According to DFT-HSE06, the (10-11) face of IrRh2In4 intermetallic (space group R-3m) (7.7 Å thick) has a calculated band gap of 0.00 eV.
At the DFT-HSE06 level, a (111)-oriented slab of Sr2Rh intermetallic (thickness: approx. 8 Å) shows a calculated band gap of 0.00 eV.
According to DFT-HSE06, a (110)-oriented slab of aluminum selenide (Al2Se3) (thickness: approx. 7 Å) has a calculated band gap of 3.17 eV.
According to HISS, the (100) surface of NiAu2In (space group I4/mmm) (4.0 Å film) has a calculated band gap of 0.00 eV.
According to HISS, the (10-11) face of Nb6Ni7 μ phase (8.2 Å thick) has a calculated band gap of 0.00 eV.
According to DFT-HSE06, Zr3Ta3Ir2 intermetallic (space group R32) has a calculated band gap of 0.00 eV.
At the DFT-r2SCAN level, the (010) face of ordered Mg0.25Zn0.75S (space group Cm) (7.7 Å thick) shows a calculated band gap of 3.38 eV. As measured, Mg0.25Zn0.75S (alloy, P63mc) has a band gap of 3.95 eV (film, 300 K, optical transmission).
At the DFT-r2SCAN level, a 2D slab of CoSeS (space group P3m1) (thickness of 3 layers) shows a calculated band gap of 0.00 eV.
At the DFT-HSE06 level, the (0001) surface of Sc3Zr (space group P63/mmc) (10.1 Å film) shows a calculated band gap of 0.00 eV.
At the DFT-r2SCAN level, the (11-20) face of lead cadmium tin sulfide (Pb3CdSnS5) (space group R3m) (4.1 Å thick) shows a calculated band gap of 2.13 eV.
According to TM, Y2ZnIn intermetallic (space group Fm-3m) has a calculated band gap of 0.00 eV.
According to DFT-HSE06, CaAgPb2 intermetallic (space group P4/nmm) has a calculated band gap of 0.00 eV.
According to DFT-HSE06, the (001) surface of Zr2Ti3C5 (space group Immm) (7.9 Å film) has a calculated band gap of 0.00 eV.
According to mTASK, Bi2S2Te (space group R3m) has a calculated band gap of 1.63 eV.
According to DFT-HSE06, the (001) face of CrPd3Au intermetallic (space group C2/c) (6.8 Å thick) (remark: not the ground state) has a calculated band gap of 0.00 eV.
According to SCAN+rVV10, the (010) face of HgZn2SSe2 (space group Cm) (4.0 Å thick) has a calculated band gap of 2.22 eV.
At the DD-PBE0 level, Ca2TeF2 (space group Fmmm) shows a calculated band gap of 2.60 eV.
According to HISS+SOC, the (100) face of iridium germanide (IrGe) (space group Pnma) (8.3 Å thick) has a calculated band gap of 0.00 eV. As measured, bulk IrGe (B13, MnP type, Pnma) has a band gap of 0 eV (a metal, no gap).
According to DFT-HSE06, Fe2PtNi (space group I4/mmm) has a calculated band gap of 0.00 eV.
According to HISS, the (110) face of Fe2PtPdNi2 intermetallic (space group P4/mmm) (5.6 Å thick) has a calculated band gap of 0.00 eV.
At the DFT-HSE06 level, a (110)-oriented slab of TaRh2Al intermetallic (~10 Å thick, outermost Al replaced by Sn) shows a calculated band gap of 0.00 eV.
According to r²SCAN+SOC, CaPtGa intermetallic (space group P-6m2) has a calculated band gap of 0.00 eV.
At the DFT-HSE06 level, the (001) face of scandium gallium oxide (ScGaO3) (space group C2/c) (7.9 Å thick) shows a calculated band gap of 4.60 eV.
According to WC, the (11-20) surface of In2TeSe (space group R-3m) (4.2 Å film) has a calculated band gap of 0.00 eV.